DFT results

| Crystal | Symmetry | Case | Functional | Theoretical smallest direct gap [eV] | measured |
|---|---|---|---|---|---|
| Cd2Zn3S4Se | Imm2 | - | DFT-LDA | 1.193 | - |
| TlRbO2 | R-3m | - | LAK | 1.564 | - |
| Hf3Ge3N8 | R-3m | -3% biaxial strain parallel to (11-20) | r2SCAN meta-GGA | 1.986 | - |
| SnRbS2F | P21/m | - | HSE06 hybrid DFT | 3.014 | - |
| Cu2MgSe2 | R-3m | - | revTPSS | 0.320 | - |
| AlBaBO3F2 | P63/m | - | HSE06 hybrid DFT | 8.520 | AlBaBO3F2 (P-62c): optical gap 7.52 eV (UV absorption edge) |
| ordered Sr2SeBr0.5Cl1.5 | Cm | with the lattice vectors of Sr4Te2BrCl3 | r2SCAN meta-GGA | 3.795 | - |
| ordered Ge0.75Si0.25C | P-6m2 | - | DFT-LDA | 1.430 | - |